{"formula": "Cs₃SbH₂", "sg": "Pnma", "xc": "r2SCAN meta-GGA", "formation energy [eV per atom]": -0.41}
{"formula": "CaB₄", "sg": "P4/mbm", "case": "(1 1 1) facet", "xc": "r2SCAN meta-GGA", "work function [eV]": 3.34}
{"formula": "quadruple perovskite EuCu₃Fe₄O₁₂", "case": "(1 1 0) facet", "xc": "r2SCAN meta-GGA", "surface energy [J/m²]": 1.11}
{"formula": "NaYS₂", "sg": "R3̄m", "xc": "r2SCAN meta-GGA", "formation energy [eV per atom]": -2.15}
{"formula": "Zr₂TlC MAX phase", "xc": "r2SCAN meta-GGA", "shear modulus [GPa]": 82, "Young's modulus [GPa]": 203}
{"formula": "Na2SnAs2S6", "sg": "P-3", "xc": "r2SCAN+rVV10", "volume [Å³ per atom]": 22.2}
{"formula": "PtBe4Al", "sg": "F-43m", "xc": "MS2", "density [g/cm³]": 7.30, "states at Fermi level [per eV per atom]": 0.16}
{"formula": "hexagonal BaAl₂O₄", "sg": "P6₃", "measured": "optical gap = 6.5 eV (roughly, at 10 K, by ultraviolet excitation spectroscopy, on a powder)", "xc": "HSE06 hybrid DFT", "computed least direct gap [eV]": 5.85}